Calculated properties

K3Mg2BiO6 (potassium magnesium bismuth oxide) in C2/m, monoclinic was studied in PBEsol, where its elastic Debye temperature equals 460.3 K.
Within HSE06, β-HgS in F-43m, cubic is found to have a volume of 26.0 Å³ per atom. In experiments on it, the volume is 25.05 Å³/atom (diffraction).
MgHg2Zn3Se6 (magnesium mercury zinc selenide) in P3m1, trigonal was studied in r²SCAN+D3(BJ)-ATM, where its formation energy equals -0.71 eV per atom.
Nb3Mo5 in P-4m2 was studied in r2SCAN, where its volume equals 16.4 Å³ per atom.